Formula	Symmetry	Case	Theory	V/N [Å³/atom]	measured
rock-salt InP	Fm-3m	-	PET-OMAD-S (machine-learned potential)	20.4	InP (F-43m): volume = 25.03 Å³/atom (diffraction)
ordered In₀.₈Al₀.₂As	#160	-	DFT-PBEsol	27.1	-
ordered Si₀.₅Ge₀.₂₅Sn₀.₂₅	#8	uniaxially strained by +0.5% along [100]	DFT-PBEsol	23.7	-
ordered Ge₀.₅Si₂.₅N₄	#82	-	revPBE	10.2	-